| formula | symmetry | system | theory | result | lab value |
|---|---|---|---|---|---|
| K2SnBr6 | P4/mnc | - | r2SCAN+rVV10 | calculated energy band gap 1.96 eV | - |
| AcOF | R-3m | - | r2SCAN+D4 | calculated direct band gap 4.82 eV | - |
| Rh$_{4}$H$_{3}$(111) | Pm-3m | different surface termination | r2SCAN+rVV10 | specific surface energy 1.82 J m⁻² | - |
| Li$_{3}$MgAlTe$_{2}$Se$_{2}$ | P2$_{1}$/c | - | r2SCAN+rVV10 | volume per atom 22.7 A^3/atom | - |
| L12 YPd$_{3}$ | Pm-3m | - | r²SCAN | formation energy from the elements -0.88 eV per atom | formation enthalpy -316 kJ/mol (give or take 0.067, by direct synthesis calorimetry) |
| LiZnVS$_{4}$(001) | I-4 | - | r2SCAN+rVV10 | specific surface energy 0.39 J m⁻² | - |
| AcTe | Pm-3m | (110) surface | r2SCAN+rVV10 | specific surface energy 0.76 J m⁻² | - |
| Si: silicon with 1 H added and 2 Si removed, in charge state −1, structure 53e206 | - | - | r²SCAN | ΔE vs. initial structure -1.57 eV | - |